Calculated properties

| Compound | Space group | System | Functional | Remark | Result | measured |
|---|---|---|---|---|---|---|
| CuCo₇ | Fm3̄m, cubic | - | EAM (force field) | without LO-TO splitting | ω_max(Γ) 314 cm-1 | - |
| RuMoNb₂ | Fm3̄m, cubic | - | PBEsol+DMFT | - | long-time d-shell moment in the paramagnet (maximum over sites) 0.082 μB; maximum instantaneous local moment of a d shell 1.715 μB; quasiparticle mass enhancement factor m*/mb 1.100 | - |
| GaInS₃ | Cmc2₁, orthorhombic | - | DD-r2SCANH | - | calculated VBM–CBM gap 3.28 eV | GaInS3 (P61): band gap = 2.73 eV (imaging spectroscopic ellipsometry) |
| SnGeO4 | Cmmm | +3% biaxial strain in the (001) plane | GW (G₀W₀@HSE06) | - | calculated VBM–CBM gap 3.29 eV | - |
| MgZn4SSe4 | R3m | - | AM05 | doubtful: it includes the strain energy of another functional's geometry | formation energy per atom -0.76 eV atom⁻¹ | - |
| NbWTa₂ | F4̄3m, cubic | - | r2SCAN | - | elastic tensor component C44 58.39 GPa; isotropic Poisson ratio (VRH) 0.367; speed of sound (longitudinal, polycrystalline) 4.502 km s⁻¹; isotropic aggregate VS 2.063 km s⁻¹; elastic-constant Debye temperature TD 267.1 K | - |
| InAl3N3Sb | P3m1 | - | HSE06 | - | lowest zone-center optical phonon frequency (negative if imaginary) 24.81 cm-1 | - |
| Rh₅W₃ | Amm2, orthorhombic | at 4.5 GPa | r2SCAN | - | electronic DOS in a window of about ±0.2 eV centered on the Fermi energy 0.753 states/eV per atom | - |
| stannite ZnCu₂SiTe₄ | I4̄2m, tetragonal | (100) plane strained biaxially by +2.4% | HISS+SOC | - | calculated VBM–CBM gap 1.14 eV | unstrained ZnCu2SiTe4 (stannite, I-42m): band gap = 1.47 eV (300 K, direct) |
| Ag₆SrF₈ | R3̄, rhombohedral | +3% strain along [11̄00], no Poisson relaxation | RS-DDH | - | calculated direct band gap 3.548 eV | - |
| Cs2ThI2Br4 | C2/m | - | PBEsol | doubtful | electron effective mass 1.91 mₑ | - |
| ZnCuIrBa | R3m, rhombohedral | - | HSE06 | - | calculated VBM–CBM gap 0.00 eV | - |